Simulation summary

With DFT-PBEsol, we obtain for FeNiHf2O6 (space group R3) (+4.5% biaxial strain in the (0001) plane) a maximum atom-resolved spin moment of 3.660 Bohr magnetons and a direction-averaged in-plane stress σ$_{ip}$ (positive for tension) of 14.84 GPa.

With DFT-PBE, we obtain for KMoTl$_{2}$F$_{6}$ (space group #225) a maximum atom-resolved spin moment of 2.529 Bohr magnetons.

Calculations on Co3O4 (space group Fd-3m) with PW91 yield a maximum atom-resolved spin moment of 2.247 Bohr magnetons. In experiments on Co3O4 (Fd-3m), the ordered moment is 3.02 μB (normal spinel, for Co).

With PBE+U, we obtain for monoclinic Li$_{2}$MnO$_{3}$ a maximum atom-resolved spin moment of 2.919 Bohr magnetons. Measurements on it find an ordered moment of 2.29 μB (monoclinic layered honeycomb, single crystal, for Mn, 10 K, single-crystal neutron diffraction).

With r2SCAN+rVV10, we obtain for CsLiCoF$_{4}$ (space group #123) (pressure: 1.5 GPa) a maximum atom-resolved spin moment of 2.513 Bohr magnetons.

With DFT-PBEsol, we obtain for La$_{2}$Mn$_{2}$O$_{3}$Se$_{2}$ (space group #139) a maximum atom-resolved spin moment of 3.587 Bohr magnetons. As measured, it has an ordered moment of 4.147 μB (for Mn, 6 K, neutron powder diffraction).

Calculations on Gd$_{6}$Hf$_{3}$W$_{4}$Fe (space group #194) with PBE+U yield a maximum atom-resolved spin moment of 6.990 Bohr magnetons.

Calculations on Sc$_{2}$OsCo$_{2}$Ga$_{10}$ (space group #127) with DFT-PBE yield a maximum atom-resolved spin moment of 0.000 Bohr magnetons.

Calculations on NaNiSnO$_{4}$ (space group #26) with PBE+U yield a maximum atom-resolved spin moment of 1.390 Bohr magnetons.

Calculations on Fe$_{2}$OSe (space group #65) ((001) biaxial strain, ε = +2%) with optB86b-vdW+U yield a maximum atom-resolved spin moment of 3.507 Bohr magnetons.

Calculations on YNi$_{3}$Ga$_{2}$ (space group #191) with DFT-PBE yield a maximum atom-resolved spin moment of 0.000 Bohr magnetons.

With PBE+U, we obtain for CuZn2Mn9O16 (space group C2) a maximum atom-resolved spin moment of 4.540 Bohr magnetons.

With DFT-PBE, we obtain for Sr$_{3}$FeTeO$_{7}$ (space group #107) a maximum atom-resolved spin moment of 3.653 Bohr magnetons.

With DFT-PBE, we obtain for MnGeS2 (space group C2/m) (-0.5% biaxial strain in the (001) plane) a maximum atom-resolved spin moment of 4.190 Bohr magnetons, a total energy per atom referenced to zero strain of 0.395 meV per atom and a direction-averaged in-plane stress σ$_{ip}$ (positive for tension) of -0.574 GPa.

With DFT-r2SCAN, we obtain for BaMnAsBi (space group #139) a maximum atom-resolved spin moment of 4.045 Bohr magnetons.

Calculations on Fe$_{4}$O$_{5}$ (space group #63) with DFT-HSE06 (remark: not the ground state) yield a maximum atom-resolved spin moment of 3.825 Bohr magnetons.

Calculations on Cl3 Fe1 Rb1 (space group P63/mmc, #194) (-2% biaxial strain parallel to (0001)) with DFT-r2SCAN yield a maximum atom-resolved spin moment of 3.538 Bohr magnetons, a total energy per atom referenced to zero strain of 2.977 meV per atom and a direction-averaged in-plane stress σ$_{ip}$ (positive for tension) of -1.012 GPa. When unstrained Cl3 Fe1 Rb1 (P63/mmc) is measured, the ordered moment is 2 μB (for Fe, 1.6 K, neutron powder diffraction).

Calculations on MnS (space group Cmc21) with WC yield a maximum atom-resolved spin moment of 3.781 Bohr magnetons. Experimentally, MnS (α, Fm-3m) has an ordered moment of 5 μB (for Mn, low temperature, neutron diffraction).

With DFT-PBEsol, we obtain for Ru$_{3}$HgC (space group #221) (-3% strain along [110], no Poisson relaxation) (remark: doubtful) a maximum atom-resolved spin moment of 0.000 Bohr magnetons.

With DFT (LDA), we obtain for BaMnSb$_{2}$ (space group #139) (pressure: 1.5 GPa) a maximum atom-resolved spin moment of 3.893 Bohr magnetons. In the lab, BaMnSb2 (I4/mmm) shows an ordered moment of 3.95 μB (for Mn, at 4 K, by neutron diffraction, on a single crystal).

With PBE+U, we obtain for Gd$_{2}$AuCd$_{11}$ (space group #26) a maximum atom-resolved spin moment of 7.020 Bohr magnetons.

Calculations on Cs$_{2}$Fe$_{2}$O$_{3}$ (space group #199) with DFT-r2SCAN yield a maximum atom-resolved spin moment of 3.460 Bohr magnetons.

With DFT-PBE, we obtain for MgV$_{6}$Ge$_{6}$ (space group #191) a maximum atom-resolved spin moment of 0.000 Bohr magnetons.

With HSEsol, we obtain for Hf$_{2}$TiCrN$_{4}$ (space group #10) a maximum atom-resolved spin moment of 2.272 Bohr magnetons.

With WC, we obtain for TiMoHf2O8 (space group Pmm2, orthorhombic) a maximum atom-resolved spin moment of 1.508 Bohr magnetons.

Calculations on Mn$_{3}$SO$_{6}$ (space group #146) with DFT-PBE yield a maximum atom-resolved spin moment of 4.463 Bohr magnetons.

With DFT-PBE, we obtain for rhodochrosite (manganous carbonate) (space group #167) a maximum atom-resolved spin moment of 4.495 Bohr magnetons. In experiments on MnCO3 (R-3c), the ordered moment is 5 μB (calcite, for Mn).

Calculations on MnSnN$_{2}$ (space group #156) ((0001) biaxial strain, ε = -1.5%) with rev-vdW-DF2 yield a maximum atom-resolved spin moment of 2.030 Bohr magnetons, a total energy per atom referenced to zero strain of 5.459 meV per atom and a direction-averaged in-plane stress σ$_{ip}$ (positive for tension) of -3.640 GPa.

Calculations on Mn$_{3}$Ni$_{3}$O$_{8}$ (space group #166) with PBE+U yield a maximum atom-resolved spin moment of 4.300 Bohr magnetons.

Calculations on VNbO$_{4}$ (space group #115) with WC yield a maximum atom-resolved spin moment of 1.406 Bohr magnetons.

Calculations on MnSnCl$_{6}$ (space group #146) ((0001) biaxial strain, ε = +3%) with LDA+U yield a maximum atom-resolved spin moment of 4.565 Bohr magnetons.

With vdW-DF-cx, we obtain for manganous chloride (MnCl$_{2}$) (space group #12) (+2% strain along [100], no Poisson relaxation) a maximum atom-resolved spin moment of 4.577 Bohr magnetons, a total energy per atom referenced to zero strain of 1.690 meV per atom and a uniaxial stress σ (positive in tension) of 1.284 GPa.